Q: What does DFT (PBEsol) give for an atomically thin sheet of lead sulfide PbS?
A: The mean in-plane stiffness (2D Young's modulus) is 55.22 N/m.

Q: What does HSE03 give for FeAlO3 (R32) (at 4 GPa)?
A: The calculated energy band gap is 3.63 eV.

Q: What does DFT (PBEsol) give for the Ag-Cu-Al compound AgCuAl (P3m1) (under uniaxial strain of -1.2% in the [0001] direction)?
A: The density of states within about 0.2 eV of the Fermi energy is 0.305 states/eV per atom, the Fermi-surface average of v$_{F}$ is 9.159 10⁵ m/s and the stress along the uniaxial loading direction (positive for tension) is -1.937 GPa.

Q: What does DFT (PBE) give for rock salt SiC?
A: The density of states within about 0.2 eV of the Fermi energy is 0.152 states/eV per atom, the Fermi-surface average of v$_{F}$ is 4.975 10⁵ m/s, the G$_{VRH}$ is 197.7 GPa, the Hill-averaged Young's modulus is 462.8 GPa, the C$_{11}$ is 380.9 GPa and the C$_{12}$ is 160.6 GPa.
Experiment gives SiC (phase not stated) a shear modulus of 187 GPa (ceramic) and a Young's modulus of 450 GPa (ceramic, 298 K).

Q: What does DFT (PBE) give for the lanthanum germanide LaGe (Pnma)?
A: The density of states within about 0.2 eV of the Fermi energy is 0.855 states/eV per atom.

Task: estimate the MS2 result for AlB2-type WB$_{2}$.
Answer: cell volume per atom 8.7 A^3/atom
Measurements on WB2 (P6/mmm) find a volume of 8.03 Å³/atom (diffraction).

Q: What does DFT (PBE) give for the niobium iron rhodium carbide Nb$_{5}$FeRh$_{10}$C$_{4}$ (P4/m)?
A: The largest on-site spin moment is 2.970 μ_B.

Task: estimate the HSE06@PBE result for an atomically thin sheet of HfW$_{2}$S$_{3}$Se$_{3}$ (ε$_{biax}$ = +0.5% in plane).
Answer: conduction band minimum below the vacuum level 5.10 eV

Task: estimate the DFT (PBE) result for MoReS4 (R3m) (at 1.5 GPa).
Answer: density of states within about 0.2 eV of the Fermi energy 0.600 states/eV per atom

Q: What does DFT (r2SCAN) give for SiGe (Pmma) (under biaxial strain of +3% in the (010) plane)?
A: The E$_{strained}$ − E$_{unstrained}$ is 22.36 meV per atom and the average of the two in-plane principal stresses (tension taken as positive) is 5.328 GPa.

Task: estimate the DFT (r2SCAN) result for the hafnium zirconium nitride Hf$_{3}$Zr$_{2}$N$_{5}$ (Immm).
Answer: cell parameter a 3.210 Å, unit-cell parameter b 4.543 Å, lattice parameter c 16.07 Å, density 11.17 g/cm³, mean nearest-neighbour distance 2.256 Å and shortest center-to-vertex distance in the N coordination polyhedron 2.236 Å

Task: estimate the PET-MAD-S 1.6 (machine-learned potential) result for Ge$_{2}$BiSbTe$_{5}$ (Cm) (under biaxial strain of +1.6% in the (001) plane).
Answer: E$_{strained}$ − E$_{unstrained}$ 3.645 meV per atom and average of the two in-plane principal stresses (tension taken as positive) 1.099 GPa

Task: estimate the DFT (PBE) result for BaPbF$_{2}$Cl$_{2}$ (R$\bar{3}$m).
Answer: cell parameter a 4.441 Å, lattice parameter c 28.41 Å, density 4.655 g/cm³ and mean nearest-neighbour distance 2.843 Å

Q: What does r2SCAN+D3(BJ) give for the copper mercury oxide CuHgO$_{2}$ (P3m1)?
A: The calculated energy band gap is 0.00 eV.

Q: What does revPBE+D3(BJ) give for InAlPBi (Pmm2)?
A: The calculated energy band gap is 0.00 eV.

Q: What does PET-OMat-S (machine-learned potential) give for NaGaSe2 (I4/mcm)?
A: The frequency of the lowest Γ-point optical mode (negative values denote imaginary frequencies) is 55.05 cm-1.